r2SCAN gives CsCl-type ZnAu a V/N of 15.6 Å³ per atom. Experimentally, ZnAu (Pm-3m) has a volume of 15.48 Å³/atom (diffraction).

PBEsol predicts that ScAl3O6 [P-3m1, trigonal] (-1% biaxial strain in the (0001) plane) has a unit-cell parameter a of 3.085 Å, a unit cell dimension c of 11.66 Å, a D_calc of 3.834 g/cm^3, a nearest-neighbor distance averaged over all atoms of 1.887 Å, a shortest Al nearest-neighbour distance of 1.781 Å and a largest Al–ligand distance in the first coordination shell of 2.005 Å.

PBEsol gives FeNiP2Br2 [Pm] (at 6 GPa) a computed bandgap energy of 0.00 eV.

PBEsol predicts that CsVBr3 [P63/mmc, hexagonal] (+3% biaxial strain in the (0001) plane, other dimensions held) has a maximum local spin moment of 2.487 μB, a strain energy of 5.171 meV/atom and a mean biaxial stress (tension positive) of 0.871 GPa. As measured, unstrained CsVBr3 (P63/mmc) has an ordered moment of 1.87 μB (for V, neutron diffraction).